Formula, Symmetry, Functional, Result, experimental value
LaZrS3 (lanthanum zirconium sulfide), Pnma, r²SCAN, formation energy per atom -2.16 eV atom⁻¹, -
sulvanite Cu3VS4, P-43m, r²SCAN, principal EFG component Vzz at the Cu site -1.76 ×10²¹ V/m²; η of the EFG at Cu 0.00; unsigned quadrupole coupling constant (QCC) of Cu 9.35 MHz; highest-frequency Cu NQR line 4.67 MHz; principal EFG component Vzz at the V site 0.00 ×10²¹ V/m²; principal EFG component Vzz at the S site -2.25 ×10²¹ V/m², -
Pm2(CN2)S2, C2/m, r²SCAN, shortest C–N bond length 1.23 angstrom; shortest Pm–N bond length 2.59 angstrom; shortest Pm–S bond length 2.81 angstrom, -
Fe-Pt-Cu compound FePt6Cu5, Immm, r²SCAN, formation energy per atom -0.22 eV atom⁻¹, -
CsAcVS4, P21/m, r2SCAN+rVV10, electron DOS effective mass 13 m0; conduction band effective density of states Nc at 300 K 1.2e+21 per cm³; separation between the lowest conduction band and the next one of the same spin 0.02 eV; mh 5.5 m0; DOS effective mass m*_DOS (holes) 5.1 m0; effective DOS Nv (T = 300 K) 2.9e+20 per cm³, -
Sc4GeN3, P63/mmc, r²SCAN, "ε″ (interband, 3 eV) 6.4; ε″ (interband, 5 eV) 6.2", -
Pd2Au5In, Pbam, r²SCAN, "ε″ (interband, 3 eV) 9.3; ε″ (interband, 5 eV) 5.3", -
Nb-Pd-Pt compound NbPd6Pt2, C2/m, r²SCAN, C46 -1.0 GPa, -
CrRhO4 (chromium rhodium oxide), Cmmm, r2SCAN+U, lightness in the CIE L*a*b* color space 52; redness (a*) 2; CIE b* -10; C* 10, -
AcCoOsO6 (actinium cobalt osmium oxide), P312, r2SCAN+U, calculated insulating-spin bandgap 1.66 eV, -
BaNi2Si2 (barium nickel silicide), P4/nmm, r²SCAN, "resistivity × MFP, worst axis 63.0 ×10⁻¹⁶ Ω m²", -
MnRhGe (manganese rhodium germanide), P63/mmc, r²SCAN, reflectivity at 450 nm 45 %; reflectivity at 550 nm 48 %; reflectivity at 633 nm 51 %; reflectivity at 650 nm 52 %, -
Mg2ScCr3Se8, R-3m, r²SCAN, mean atoms-in-molecules (AIM) basin volume for Mg 6.9 Å3; mean atoms-in-molecules (AIM) basin volume for Sc 10.5 Å3; mean atoms-in-molecules (AIM) basin volume for Cr 11.0 Å3; mean atoms-in-molecules (AIM) basin volume for Se 32.6 Å3, -
Ta-Pd-Pt compound Ta2Pd4Pt, C2/m, r²SCAN, C44 121 GPa; C55 83.0 GPa; C66 115 GPa; C15 -17.9 GPa; C25 3.8 GPa; C35 2.8 GPa, -
Y-Ni-Ga compound Y2NiGa3, Pmm2, r²SCAN, lightness in the CIE L*a*b* color space 76; redness (a*) 6; CIE b* 8; C* 10, -
zirconium tritelluride, Cmcm, r2SCAN+rVV10, volume 30.0 Å³ per atom, "ZrTe3 (P21/m): volume 28.95 Å³/atom (293 K, diffraction)"